Calculated properties

| Compound | Space group | System | Functional | Remark | Result | experiment |
|---|---|---|---|---|---|---|
| magnesium (Mg) | Im-3m | - | DFT-PBE | - | volume 22.8 Å3/atom | Mg (P63/mmc): volume 23.24 Å³/atom (diffraction) |
| cubic potassium cadmium fluoride | Pm-3m | - | DFT-PBEsol | - | unit-cell edge length a 4.397 Å; mass per unit volume 4.073 g/cm3; average nearest-neighbour interatomic distance 2.381 Å | - |
| SnMgGe2N4 | Cm | - | HSE06@PBE | - | computed minimum direct energy gap 2.164 eV | - |
| ordered Si0.875Ge0.125 | P-43m | (001) biaxial strain, ε = +2.4% | GFN1-xTB (tight binding) | - | E_strained − E_unstrained 9.782 meV atom⁻¹; average in-plane normal stress (+ tensile, − compressive) 2.826 GPa | - |
| Ti2Co | Fm-3m | - | DFT-PBEsol | - | formation energy -0.04 eV per atom | - |
| YScP2 | P4/mmm | - | DFT (LDA) | without LO-TO splitting | top zone-centre optical mode 348 cm^-1 | - |
| ordered AlSb0.25As0.75 | P-43m | - | DFT (LDA) | - | computed minimum direct energy gap 0.629 eV | - |
| CdCaF4 | P4/mmm | - | DFT (LDA) | - | formation energy -3.27 eV per atom | - |
| ordered Si0.75Ge0.25O2 | R-3 | - | rev-vdW-DF2 | - | reciprocal of the direction-averaged inverse hole effective mass 1.407 mₑ | - |
| CaTl2Si2 | P4mm | -1% biaxial strain in the (110) plane | SevenNet-0 (machine-learned potential) | - | volume 30.3 Å3/atom | - |
| FeCo3 | Pmm2 | +1% biaxial strain in the (001) plane | EAM (force field) | - | volume 11.3 Å3/atom | - |
| LuTaO4 | P21 | - | DFT-PBE | - | mean bond length between the Ta site and its 7 nearest neighbours 2.080 Å | - |
| NbTaO5 | P2/m | uniaxial [010] strain of -0.75% | DFT-PBEsol | - | computed VBM–CBM gap 2.71 eV | - |
| NbKH3 | Pm-3m | +2% biaxial (111) strain at constant perpendicular cell length | DFT-PBE | - | frequency of the lowest Γ-point optical mode (negative values denote imaginary frequencies) 164.0 cm^-1 | - |
| L12 PdCu3 | Pm-3m | - | RPBE | - | volume 13.3 Å3/atom | volume 12.56 Å³/atom (diffraction) |
| ordered InAs0.5P0.5 | P-4m2 | (001) biaxial strain, ε = -1.2% | DFT-PBEsol | without LO-TO splitting | top zone-centre optical mode 301 cm^-1 | - |